Computed values

Sc-Fe-Ru-In compound Sc₂FeRuIn₂ (Amm2, orthorhombic), +1.2% uniaxial strain along [100] by SOGGA => volume 17.2 Å³/atom
Y-Ni compound YNi (P2₁/m, monoclinic) by MACE-MPA-0 (machine-learned potential) => volume 20.3 Å³/atom; vs observed: YNi (Pnma): volume 20.34 Å³/atom (diffraction)
tungsten oxide WO₃ (Pbcm, orthorhombic), +1.5% uniaxial strain along [100] by HSE06 => volume 14.0 Å³/atom; vs observed: unstrained WO3 (P21/c): volume 13.22 Å³/atom (diffraction)
SbGa₃N₃As (P3m1, trigonal) by SevenNet-l3i5 (machine-learned potential) (remark: doubtful: it relaxed to a cell whose proportions differ from the given one's by over 8%) => volume 17.8 Å³/atom
Ba₄Si₂SeS₇ (P1, triclinic) by PBEsol => volume 26.4 Å³/atom
thallium yttrium sulfide TlYS₂ (R3m, rhombohedral) by r2SCAN => volume 26.4 Å³/atom
Ba-Na-Mg-In compound BaNaMg₂In₂ (P3̄m1, trigonal) by LAK => volume 31.9 Å³/atom
CrMo4 (R-3m) by HSE06 => volume 14.6 Å³/atom
B19 MoIr (Pmma), -2% uniaxial strain along [001] by MACE-MPA-0 (machine-learned potential) => volume 14.7 Å³/atom; vs observed: unstrained MoIr (Pmma): volume 14.64 Å³/atom (diffraction)
magnesium yttrium silicide Mg₂YSi₂ (P4/mmm, tetragonal) by HSEsol => volume 19.7 Å³/atom
Sc2GeTe (R-3m) by SCAN => volume 23.3 Å³/atom
Mg-Y-Zn-Pb compound MgYZn₂Pb (I4̄m2, tetragonal) by r2SCAN => volume 21.6 Å³/atom
gallium aluminum arsenide Ga₂Al₃As₅ (I4̄m2, tetragonal) by PBEsol => volume 22.8 Å³/atom
LiBiF6 (P312) by PBEsol => volume 13.3 Å³/atom; vs observed: LiBiF6 (R-3): volume 13.55 Å³/atom (diffraction)
PbHfO3 (R3m), -0.75% biaxial strain in the (0001) plane by r2SCAN => volume 14.1 Å³/atom; vs observed: unstrained PbHfO3 (Pbam): volume 13.97 Å³/atom (diffraction)
Pt-Au-Zn compound PtAu₂Zn (P4/mmm, tetragonal) by WC => volume 15.8 Å³/atom
Al₃B₂As₄Sb (R3m, rhombohedral) by PBEsol+D3(BJ)-ATM => volume 19.5 Å³/atom
NaCa₂PO (P4/mmm, tetragonal) by PBEsol => volume 18.4 Å³/atom
Nb-Ru compound Nb₃Ru (Fm3̄m, cubic), at 5 GPa by OFR2 => volume 16.0 Å³/atom
Ga₄NP₂As (Pmm2, orthorhombic) by r²SCAN+D3(BJ)+SOC => volume 18.0 Å³/atom
Mn-Al compound Mn₂Al (Fmmm, orthorhombic) by r2SCAN (remark: doubtful: a missing or small moment may come from starting with too little spin, or none) => volume 11.3 Å³/atom
GaAl₅P₃As₃ (Pmm2, orthorhombic) by r2SCAN => volume 21.6 Å³/atom
In₃GaAsBi₃ (R3m, rhombohedral) by BLYP => volume 38.4 Å³/atom
Si₄C₃Ge (Pmm2, orthorhombic), +2% biaxial strain in the (001) plane by r²SCAN+SOC => volume 12.6 Å³/atom